{"compound": "Ge3 Se1 Te2", "space_group": "P3m1, #156", "method": "WC", "calculated direct gap Eg,dir [eV]": 0.680}
{"compound": "Na1 O2 Rb1 Zn1", "space_group": "C2/c, #15", "method": "HSE06", "calculated direct gap Eg,dir [eV]": 3.375}
{"compound": "Ge2 I6 Sr1", "space_group": "C2/m, #12", "method": "rev-vdW-DF2", "calculated direct gap Eg,dir [eV]": 2.370}
{"compound": "ordered K₀.₅Rb₀.₅SeO₄F", "space_group": "P1, #1", "system": "-3% biaxial strain in the (010) plane", "method": "optB88-vdW", "calculated direct gap Eg,dir [eV]": 2.897}
{"compound": "Be1 Hg3 Te5 Zn1", "space_group": "Pm, #6", "system": "-3% biaxial strain in the (001) plane, other dimensions held", "method": "PBE0", "calculated direct gap Eg,dir [eV]": 1.510}
{"compound": "WSnO4", "space_group": "Pnna", "system": "+4.5% shear strain between [001] and [100]", "method": "HSEsol", "calculated direct gap Eg,dir [eV]": 2.260, "experiment": "unstrained WSnO4 (β, P213): band gap 2.7 eV (approximate)"}
{"compound": "CsCl-type MgO", "system": "at 8 GPa", "method": "WC", "calculated direct gap Eg,dir [eV]": 3.949, "experiment": "MgO (Fm-3m) at ambient pressure: band gap 7.7 eV (direct, optical)"}
{"compound": "K2NiF4-type Sr₂SnO₄", "space_group": "I4/mmm, #139", "system": "-2% uniaxial strain along [110]", "method": "HSE06", "calculated direct gap Eg,dir [eV]": 4.975, "strain energy per atom [meV atom⁻¹]": 2.952, "axial stress under uniaxial loading (tensile positive) [GPa]": -3.341, "experiment": "unstrained Sr2SnO4 (Cmce): optical gap 4.6 eV (roughly, at an unstated temperature, by optical absorption)"}
{"compound": "O4 Pt1 Si2", "space_group": "P2₁/c, #14", "method": "HSE06", "calculated direct gap Eg,dir [eV]": 2.186}
{"compound": "As2SSe2", "space_group": "C2/m", "system": "at 2 GPa", "method": "LDA+SOC", "calculated direct gap Eg,dir [eV]": 0.568}
{"compound": "ordered In₀.₄Al₀.₆N", "space_group": "C2/m, #12", "system": "+2% biaxial strain in the (001) plane, other dimensions held", "method": "GW (G₀W₀@r2SCAN)", "calculated direct gap Eg,dir [eV]": 3.079}
{"compound": "LiCaCl3", "space_group": "Cmc21", "system": "+2.25% shear strain between [001] and [010]", "method": "r2SCAN+D3(BJ)", "calculated direct gap Eg,dir [eV]": 6.123}
{"compound": "ordered Ga₀.₂Al₀.₈As", "space_group": "I4̄m2, #119", "method": "SCAN", "calculated direct gap Eg,dir [eV]": 1.738}
{"compound": "ordered PbMg₀.₅Cd₀.₅SnSe₃", "space_group": "C2, #5", "system": "-1.5% biaxial strain in the (010) plane, other dimensions held", "method": "PBEsol", "remark": "doubtful: the gap is so narrow that the bands may be crossed or inverted", "calculated direct gap Eg,dir [eV]": 0.272}
{"compound": "Cs1 La1 O6 Si2", "space_group": "P4/mmm, #123", "method": "HSEsol", "calculated direct gap Eg,dir [eV]": 2.969}
{"compound": "Be2 Cd3 S1 Te4", "space_group": "Cm, #8", "system": "+4.5% shear strain between [010] and [100]", "method": "HSE06", "calculated direct gap Eg,dir [eV]": 1.968, "orientationally averaged effective hole mass (harmonic average) [m₀]": 0.320, "strain energy per atom [meV atom⁻¹]": 3.013, "σ_shear [GPa]": 0.779}
{"compound": "H7 K3 Si1", "space_group": "P4/mbm, #127", "method": "HSE06@PBE", "calculated direct gap Eg,dir [eV]": 4.054}
{"compound": "Ca1 Ga2 Ge1 O6", "space_group": "R3̄, #148", "method": "r2SCAN", "calculated direct gap Eg,dir [eV]": 4.500}
{"compound": "C₂H₄N₂O₂", "space_group": "P2₁/c, #14", "method": "HISS+SOC", "calculated direct gap Eg,dir [eV]": 5.490, "orientationally averaged effective hole mass (harmonic average) [m₀]": 2.449}
{"compound": "hexagonal CdS", "system": "+1.5% shear strain between [0001] and [11-20]", "method": "GLLB-SC", "calculated direct gap Eg,dir [eV]": 2.367, "experiment": "unstrained CdS (hexagonal, P63mc): band gap 2.42 eV"}
{"compound": "Br2 Cd1 I4 In1 Rb1", "space_group": "C2, #5", "system": "+1.5% biaxial strain in the (001) plane, other dimensions held", "method": "HSE06", "calculated direct gap Eg,dir [eV]": 3.023, "strain energy per atom [meV atom⁻¹]": 1.892, "half-trace of the in-plane stress tensor (compression negative) [GPa]": 0.506}
{"compound": "Hf1 S3 Se3 Zr2", "space_group": "R3, #146", "system": "-1% uniaxial strain along [11-20]", "method": "r2SCAN", "calculated direct gap Eg,dir [eV]": 1.564}
{"compound": "C1 Cl6 In4 O1", "space_group": "R3m, #160", "method": "DD-PBE0", "calculated direct gap Eg,dir [eV]": 3.538}
{"compound": "Ca3 Hf1 O7 Ti1", "space_group": "I4mm, #107", "system": "at 4 GPa", "method": "GW (G₀W₀@r2SCAN)", "calculated direct gap Eg,dir [eV]": 4.191}